Calculated properties

We ran HSE06, as a correction to r2SCAN+rVV10 on the (001) surface of O12 Sr4 Ti1 Zr3 in P-1 (against: InP) (remark: from the mean of two faces 1.9 eV apart; about 1.5 eV more on a face of like energy) and found that its IP_HSE06 is 5.77 eV and its HSE06 electron affinity is 1.50 eV.

We ran HSE06, as a correction to r2SCAN+rVV10 on the (001) surface of ZnAs in Pbca (against: GaAs) (remark: about 0.4 eV less on a face of like energy) and found that its IP_HSE06 is 4.81 eV and its HSE06 electron affinity is 3.90 eV.

When the (001) surface of AuSc3O6 in P-1 (atoms: as cut) is calculated with HSE06, as a correction to r2SCAN, the IP_HSE06 is 5.17 eV and the HSE06 electron affinity is 1.60 eV.

We ran HSE06, as a correction to r2SCAN+rVV10 on the (11-20) surface of As2 Ca1 Mg2 in P-3m1 and found that its IP_HSE06 is 4.55 eV and its HSE06 electron affinity is 2.74 eV.

We ran HSE06, as a correction to r2SCAN+rVV10 on the (001) surface of Ba3 In2 O6 in I4/mmm and found that its IP_HSE06 is 4.97 eV and its HSE06 electron affinity is 2.85 eV.

We ran HSE06, as a correction to r2SCAN on the (10-2) surface of Al2Te4O11 in P21/c (atoms: as cut, against: InP) and found that its IP_HSE06 is 7.25 eV and its HSE06 electron affinity is 3.19 eV.

When the (0001) surface of 1T-ZrSe2 in P-3m1 is calculated with HSE06, as a correction to r2SCAN+rVV10, the IP_HSE06 is 6.16 eV and the HSE06 electron affinity is 5.11 eV. Experimentally, ZrSe2 (P-3m1) has an ionisation energy of 6.12 eV (single crystal, (001) face, photoemission) and an electron affinity of 5.02 eV ((001) face, photoemission threshold minus known band gap).

We ran HSE06, as a correction to r2SCAN+rVV10 on the (001) surface of BiCuO2 in P21/m and found that its IP_HSE06 is 5.10 eV and its HSE06 electron affinity of the most stable surface is 3.26 eV.

When the (110) surface of chalcopyrite AgGaTe2 is calculated with HSE06, as a correction to r2SCAN+rVV10, the IP_HSE06 is 5.39 eV and the HSE06 electron affinity is 4.16 eV.

When the (112) surface of Be1 Cu2 S4 Si1 in I-4 is calculated with HSE06, as a correction to r2SCAN+rVV10 (remark: from the mean of two faces 0.9 eV apart), the IP_HSE06 is 7.07 eV and the HSE06 electron affinity is 4.08 eV.

We ran HSE06, as a correction to r2SCAN+rVV10 on the (110) surface of Ag1 Ga1 S3 Zn1 in I-42d and found that its IP_HSE06 is 6.51 eV and its HSE06 electron affinity of the most stable surface is 4.03 eV.

We ran HSE06, as a correction to r2SCAN+rVV10 on the (10-10) surface of Ag1 F6 Li1 Ti1 in P-31c (remark: about 0.7 eV more on a face of like energy) and found that its IP_HSE06 is 7.15 eV and its HSE06 electron affinity of the most stable surface is 3.12 eV.

We ran HSE06, as a correction to r2SCAN+U+rVV10 on the (110) surface of Ba1 Ni1 O6 Sr1 W1 in F-43m (remark: about 1.0 eV less on a face of like energy) and found that its IP_HSE06 is 7.13 eV and its HSE06 electron affinity of the most stable surface is 2.60 eV.

When the (001) surface of powellite (CaMoO4) is calculated with HSE06, as a correction to r2SCAN+rVV10, the IP_HSE06 is 8.52 eV and the HSE06 electron affinity is 3.67 eV.

We ran HSE06, as a correction to r2SCAN+rVV10 on the (111) surface of Ba1 S3 Te1 in Pnma and found that its IP_HSE06 is 6.22 eV and its HSE06 electron affinity is 3.54 eV.

We ran HSE06, as a correction to r2SCAN+rVV10 on the (010) surface of Cs1 Sc1 Se3 Zn1 in Cmcm (remark: about 2.0 eV more on a face of like energy) and found that its IP_HSE06 is 3.00 eV and its HSE06 electron affinity is 0.40 eV.

When the (010) surface of Ca2 Mo1 O4 in Pbca (against: GaN) is calculated with HSE06, as a correction to r2SCAN, the IP_HSE06 is 4.20 eV and the HSE06 electron affinity is 2.47 eV.

We ran HSE06, as a correction to r2SCAN+rVV10 on the (010) surface of orthorhombic MgGeN2 (atoms: as cut) and found that its IP_HSE06 is 6.29 eV and its HSE06 electron affinity is 2.11 eV.

When the (0001) surface of I6 Tl2 Zr1 in R-3 is calculated with HSE06, as a correction to r2SCAN+rVV10, the IP_HSE06 is 6.52 eV and the HSE06 electron affinity is 4.01 eV.

When the (100) surface of Ag3 S2 Sb1 Te2 in C2 is calculated with HSE06, as a correction to r2SCAN+rVV10, the IP_HSE06 is 5.52 eV and the HSE06 electron affinity is 4.55 eV.

We ran HSE06, as a correction to r2SCAN+rVV10 on the (11-20) surface of AgTaWO6 in R3 (remark: a learned potential puts a cut that couldn't be used 0.31 J/m² lower) and found that its IP_HSE06 is 8.61 eV and its HSE06 electron affinity is 5.53 eV.

We ran HSE06, as a correction to r2SCAN+rVV10 on the (001) surface of Zn3(AsO4)2 in P21/c (remark: a learned potential puts a cut that couldn't be used 0.13 J/m² lower) and found that its IP_HSE06 is 8.27 eV and its HSE06 electron affinity of the most stable surface is 3.87 eV.

We ran HSE06, as a correction to r2SCAN+rVV10 on the (010) surface of beta-GaO(OH) in Pmn21 and found that its IP_HSE06 is 6.35 eV and its HSE06 electron affinity of the most stable surface is 0.93 eV.

When the (11-20) surface of Cr1 F6 Rb1 in R-3 is calculated with HSE06, as a correction to r2SCAN+rVV10, the IP_HSE06 is 10.22 eV and the HSE06 electron affinity of the most stable surface is 7.28 eV.